{"compound": "HfO5W", "space_group": "#31", "method": "SevenNet-0+D3(BJ) (machine-learned potential)", "volume per atom [Å³/atom]": 14.5}
{"compound": "O4TaW", "space_group": "#65", "method": "DFT-PBE", "volume per atom [Å³/atom]": 11.7}
{"compound": "In3AlGa2N6", "space_group": "P31m", "system": "+1.5% uniaxial strain along [0001]", "method": "DFT-PBEsol", "volume per atom [Å³/atom]": 13.3}
{"compound": "Cl2CuLi", "space_group": "#166", "system": "under 9 GPa pressure", "method": "MACE-MPA-0 (machine-learned potential)", "volume per atom [Å³/atom]": 14.7}
{"compound": "HfO6Sr2Ti", "space_group": "#87", "method": "DFT-r2SCAN", "volume per atom [Å³/atom]": 12.8}
{"compound": "aluminium oxychloride (AlOCl)", "space_group": "#59", "method": "r2SCAN+rVV10", "volume per atom [Å³/atom]": 14.6, "experimental value": "volume = 16.71 Å³/atom (diffraction)"}
{"compound": "AsGaInSb", "space_group": "#160", "method": "DFT (LDA)", "volume per atom [Å³/atom]": 27.7}
{"compound": "omega-phase titanium", "system": "under 8 GPa pressure", "method": "DFT-r2SCAN", "volume per atom [Å³/atom]": 16.0, "experimental value": "Ti (P63/mmc) at ambient pressure: volume = 17.66 Å³/atom (diffraction)"}
{"compound": "ordered In0.75Ga0.25P", "space_group": "#215", "method": "PET-OMat-S (machine-learned potential)", "volume per atom [Å³/atom]": 25.0}
{"compound": "alpha-silicon nitride", "system": "(0001) plane strained biaxially by -3%", "method": "GFN1-xTB (tight binding)", "volume per atom [Å³/atom]": 11.0, "experimental value": "unstrained Si3N4 (P31c): volume = 10.49 Å³/atom (diffraction)"}
{"compound": "Ga4N3Sb", "space_group": "P3m1", "method": "DFT-r2SCAN", "volume per atom [Å³/atom]": 15.5}
{"compound": "As2In3Sb", "space_group": "#156", "method": "DFT-PBEsol", "volume per atom [Å³/atom]": 30.3}
{"compound": "mercury(I) fluoride (HgF)", "space_group": "#139", "method": "r2SCAN+D3(BJ)", "volume per atom [Å³/atom]": 18.0, "experimental value": "volume = 18.25 Å³/atom (diffraction)"}
{"compound": "B6Mg2Mo", "space_group": "#191", "method": "DFT-PBEsol", "volume per atom [Å³/atom]": 9.1}
{"compound": "GaVC2", "space_group": "R3m", "method": "r2SCAN+rVV10", "volume per atom [Å³/atom]": 11.9}
{"compound": "AlNb6Sb", "space_group": "#200", "method": "DFT-PBEsol", "volume per atom [Å³/atom]": 17.9}
{"compound": "AlCoRuTa", "space_group": "#99", "method": "PET-OMat-S (machine-learned potential)", "volume per atom [Å³/atom]": 14.1}
{"compound": "ordered Sn0.25Si0.25Ge0.5", "space_group": "#160", "system": "(10-10) plane strained biaxially by +0.5%", "method": "PET-OMat-S (machine-learned potential)", "volume per atom [Å³/atom]": 26.0}
{"compound": "Ti2PtZn", "space_group": "P4mm", "method": "MACE-MPA-0 (machine-learned potential)", "volume per atom [Å³/atom]": 15.5}
{"compound": "BiCaTl", "space_group": "#216", "method": "PET-MAD-S 1.6 (machine-learned potential)", "volume per atom [Å³/atom]": 34.9}
{"compound": "HgLuSn", "space_group": "#216", "method": "rSCAN", "volume per atom [Å³/atom]": 26.7}
{"compound": "AlS3Y", "space_group": "#221", "system": "under 2.5 GPa pressure", "method": "DFT-r2SCAN", "volume per atom [Å³/atom]": 19.0}
{"compound": "NbZrCrN3", "space_group": "I4mm", "system": "+0.5% biaxial strain in the (001) plane", "method": "DFT-PBE", "volume per atom [Å³/atom]": 10.9}
{"compound": "MnFePdNi5", "space_group": "P4/mmm", "system": "-0.75% biaxial strain in the (001) plane", "method": "PET-OMat-S (machine-learned potential)", "volume per atom [Å³/atom]": 11.7}
{"compound": "B3 silver(I) bromide", "method": "SevenNet-0 (machine-learned potential)", "volume per atom [Å³/atom]": 31.5, "experimental value": "AgBr (Fm-3m): volume = 24.07 Å³/atom (diffraction)"}
{"compound": "Ag6AlAs", "space_group": "#25", "method": "DFT (LDA)", "volume per atom [Å³/atom]": 16.1}
{"compound": "Ni7Si4", "space_group": "#187", "method": "DFT (LDA)", "volume per atom [Å³/atom]": 10.8}
{"compound": "AuLa2Pt", "space_group": "#38", "method": "DFT-PBEsol", "volume per atom [Å³/atom]": 25.4}
{"compound": "parascandolaite (potassium magnesium trifluoride)", "system": "(001) plane strained biaxially by +1%", "method": "DFT-PBEsol", "volume per atom [Å³/atom]": 12.8, "experimental value": "unstrained KMgF3 (Pm-3m): volume = 12.67 Å³/atom (diffraction)"}
{"compound": "ordered InSb0.75P0.25", "space_group": "#215", "method": "PET-OMAD-S (machine-learned potential)", "volume per atom [Å³/atom]": 32.1}
{"compound": "BaMgO6TiZr", "space_group": "#216", "method": "MACE-MPA-0 (machine-learned potential)", "volume per atom [Å³/atom]": 13.4}
{"compound": "titanium orthosilicate (TiSiO4)", "space_group": "#5", "system": "(001) plane strained biaxially by +1%", "method": "DFT-PBEsol", "volume per atom [Å³/atom]": 20.7}